Computed values

hexagonal germanium telluride (P63mc)
functional: r2SCAN+rVV10
cell volume per atom: 37.3 Å^3/atom
measured: GeTe (Fm-3m): volume 26.81 Å³/atom (diffraction)

monoclinic O5PtS (C2/c)
functional: LDA
cell volume per atom: 11.6 Å^3/atom

orthorhombic AlC2LiN4 (Pnnm)
functional: r2SCAN+D4
cell volume per atom: 9.7 Å^3/atom

C15 CaRh2
functional: r2SCAN+rVV10
cell volume per atom: 17.4 Å^3/atom